DFT results

Task: estimate the HSE06 hybrid DFT result for TiNH [F-43m] (+4.5% shear strain between [001] and [110]) (remark: without LO-TO splitting).
Answer: ω_max(Γ) 1263 cm^-1

Task: estimate the PET-OMat-S (machine-learned potential) result for Pb3Zn2Se2Te3 [R3m, rhombohedral].
Answer: formation energy -0.37 eV atom⁻¹

Q: What does r2SCAN meta-GGA give for hafnium indium carbide MAX phase (P = 8 GPa)?
A: The density of states within about 0.2 eV of the Fermi energy is 0.228 states/eV per atom.

Q: What does rVV10 give for BiGaTe3 [Cmc21]?
A: The calculated band gap is 0.75 eV.

Task: estimate the DD-RSH-CAM result for Ba4H4At3I [I4mm, tetragonal].
Answer: calculated band gap 4.30 eV

Q: What does r2SCAN meta-GGA give for alpha-titanium (-1% uniaxial strain parallel to [0001])?
A: The density of states within about 0.2 eV of the Fermi energy is 0.927 states/eV per atom, the average Fermi velocity is 3.148 10⁵ m/s, the direction-averaged ω_p is 3.981 eV, the free-carrier plasma energy in the ab plane is 3.953 eV, the Drude plasma energy ħω_p along the c axis is 4.036 eV and the orientationally averaged ρλ figure of merit is 11.81 10⁻¹⁶ Ω m².
As measured, unstrained Ti (P63/mmc) has a plasma energy of 2.52 eV (Drude fit by eye to infrared optical constants).

Task: estimate the DFT (PBEsol) result for Ba4Li3AgAs4 [Imm2, orthorhombic].
Answer: shear sound speed (polycrystalline) 2.416 km/s and elastic Debye temperature θ_D 267.2 K

Q: What does PET-OMat-S (machine-learned potential) give for Mn8C3N [C2/m]?
A: The shear modulus (VRH average) is 94.96 GPa, the Young's modulus E in the Hill approximation is 234.3 GPa, the highest Γ-point phonon frequency of the simulation cell is 704.2 cm^-1, the ΔH_mix relative to Mn2N (Pnnm) and Mn2C (Pnnm) is -0.299 meV/atom, the Poisson's ratio ν_H in the Hill approximation is 0.234 and the polycrystalline longitudinal elastic wave velocity v_l is 6.263 km/s.

Task: estimate the DFT (PBEsol) result for Sr2HfTe4 [Pbam, orthorhombic].
Answer: shear modulus (VRH average) 18.59 GPa, Young's modulus E in the Hill approximation 47.72 GPa, Poisson's ratio ν_H in the Hill approximation 0.284, polycrystalline longitudinal elastic wave velocity v_l 3.177 km/s and shear sound speed (polycrystalline) 1.746 km/s

Q: What does r2SCAN+rVV10 give for MgZn3Te3Se [Amm2]?
A: The CBM effective mass is 0.13 m_0.

Q: What does r2SCAN+D4 give for Hg2Mg3S4Se [R3m, rhombohedral]?
A: The CBM effective mass is 0.15 m_0.

Q: What does PBEsol+U give for LaFCl2 [C2/c, monoclinic]?
A: The calculated E_g (direct) is 4.464 eV.

Task: estimate the HSE06 hybrid DFT result for MnRuZn4 [P4/mmm, tetragonal] (remark: doubtful: the cell isn't fully relaxed).
Answer: V/N 14.6 Å^3/atom

Q: What does MACE-MPA-0 (machine-learned potential) give for Sr3GaO [Pm-3m, cubic]?
A: The bulk modulus is 37 GPa.

Task: estimate the HSE06 hybrid DFT result for GeSi4 [I-4m2] (remark: without LO-TO splitting).
Answer: ω_max(Γ) 511 cm^-1

Task: estimate the r2SCAN meta-GGA result for Zn3CdS4 [P-43m, cubic].
Answer: minimum optical phonon frequency ω_min at the Γ point (imaginary modes negative) 71.42 cm^-1, average high-frequency dielectric constant 5.468, n_avg (long-wavelength limit, mean over directions) 2.338 and optical birefringence (extraordinary minus ordinary) 0.000

Q: What does DFT-LDA give for scandium arsenate [P21/c, monoclinic]?
A: The formation energy is -2.51 eV atom⁻¹.

Task: estimate the GW (G₀W₀@HSE06) result for RbBa2TaO5 [Immm] (-1.6% biaxial strain in the (010) plane).
Answer: calculated band gap 5.23 eV

Q: What does HSE06+D3(BJ) give for Sc3VO4Br4 [Fmm2] (remark: without LO-TO splitting)?
A: The ω_max(Γ) is 681 cm^-1.

Task: estimate the DFT (PBEsol) result for Hg3ZnSe2STe [Cm, monoclinic].
Answer: formation energy -0.28 eV atom⁻¹

Task: estimate the r2SCAN meta-GGA result for BaAg2SnS2Se2 [C2] (-1% biaxial strain in the (001) plane).
Answer: minimum optical phonon frequency ω_min at the Γ point (imaginary modes negative) 40.37 cm^-1

Task: estimate the DFT (PBEsol) result for ScMoSnN [P-6m2, hexagonal].
Answer: formation energy -0.84 eV atom⁻¹

Q: What does PBEsol+DMFT give for V4Se5S3 [Cm, monoclinic]?
A: The largest lasting magnetic moment of any d shell in the paramagnetic regime is 0.672 μB, the maximum instantaneous local moment of a d shell is 1.908 μB and the ratio of the quasiparticle effective mass to the band mass is 1.595.

Task: estimate the ωB97X result for YSeO [Cmce, orthorhombic].
Answer: V/N 18.4 Å^3/atom